* Sn₂ZrY [Pm]: PBEsol volume 24.3 Å³/atom
* Lu₂O₂Te [P-3m1], on the lattice of Lu2O2Se: r2SCAN calculated band gap 0.97 eV
* GdAlO₃ (gadolinium aluminate) [R-3c]: PBEsol lattice constant a 5.282 Å, lattice constant c 12.69 Å, density 7.543 g/cm³, mean distance to the nearest neighbour 1.969 Å; vs experiment: GdAlO3 (perovskite, Pnma): density = 7.4 g/cm³ (theoretical full density)
* lithium niobite (LiNbO₂), +1.6% biaxial strain in the (11-20) plane: PET-OMat-S (machine-learned potential) volume 10.1 Å³/atom; vs experiment: unstrained LiNbO2 (P63/mmc): volume = 9.66 Å³/atom (diffraction)